Computed values

cadmium mercury zinc selenide (Cd$_2$Hg$_2$ZnSe$_5$) [#8], +1.5% equibiaxial strain in (001)
functional: Stillinger-Weber (force field)
total energy per atom referenced to zero strain: 3.412 meV/atom
average in-plane stress (tensile positive): 1.346 GPa

Al2GeO [I-42d]
functional: HSE
theoretical bandgap energy: 0.00 eV

Ga6P3AsSb2 [P3m1]
functional: r²SCAN
lattice constant a: 4.043 Å
unit cell dimension c: 19.85 Å
crystallographic density D$_x$: 4.904 g/cm^3
mean nearest-neighbour (NN) spacing: 2.422 Å

Au$_2$SiSe$_3$ [#36]
functional: vdW-DF3-opt2
remark: doubtful: it relaxed to a cell whose proportions differ from the given one's by over 8%
volume per atom: 25.0 Å³/atom

Ga$_4$AlP$_2$Bi$_3$ [#160]
functional: r²SCAN
DOS within ~0.2 eV of E$_F$: 0.070 states/eV per atom

TaNi$_5$ intermetallic [#216], [111] axis strained by +2.4%, remaining dimensions unchanged
functional: HSEsol
DOS within ~0.2 eV of E$_F$: 0.441 states/eV per atom
total energy per atom referenced to zero strain: 7.135 meV/atom
uniaxial stress (+ tensile, − compressive): 8.842 GPa

PbSi$_5$C$_6$ [#25]
functional: GFN1-xTB (tight binding)
harmonic average of the effective mass of holes over crystal directions: 1.344 mₑ
G$_H$: 120.5 GPa
E$_{VRH}$: 297.6 GPa
isotropic Poisson ratio (VRH): 0.234
longitudinal wave velocity of the polycrystalline aggregate: 8.488 km s⁻¹

rubidium lithium sulfide (RbLiS) [#187]
functional: PET-OMat-S+D3(BJ) (machine-learned potential)
volume per atom: 24.1 Å³/atom
measured: RbLiS (P4/nmm): volume 23.67 Å³/atom (diffraction)